## InGa$_{2}$AsSb$_{2}$ (space group P3m1), (11-20) slab, 8.6 Å thick
PBEsol results
EA: 3.97 eV

## InSe (space group R3m), two-dimensional (2D) nanosheet, 3-layer
PBE0@PBE results
EA: 4.17 eV
observed: InSe (layered, R3m): electron affinity 4.45 eV (few layers)